First-principles data

crystal & space group & system & theory & result & experiment \\
\hline
Ge$_{2}$As$_{2}$Se$_{5}$ & P$\bar{3}$m1 & Sn-on-As substitution & r2SCAN+rVV10, against HSE06's band edges & donor CTL below the CB minimum 0.47 eV; acceptor charge transition level referenced to the VBM 0.27 eV; deepest defect transition level, from the nearer of the VBM and CBM 0.27 eV & - \\
C6I6 & P21/c & - & r2SCAN+rVV10 & B$_{0}$ 16 GPa & bulk modulus 10.3 GPa (high-pressure powder X-ray diffraction) \\
D019 Mg$_{0.75}$Cd$_{0.25}$ & - & - & DFT (r2SCAN) & heat of formation -0.08 eV atom⁻¹ & formation enthalpy -22.6 kJ/mol for Mg3Cd (298 K) \\
MgNbFe$_{4}$ & F$\bar{4}$3m & - & DFT (PBEsol) & ρ 7.48 g/cc; E$_{hull}$ (compound itself excluded from the hull) 4 meV/atom; N(E$_{F}$) 0.66 per eV per atom & - \\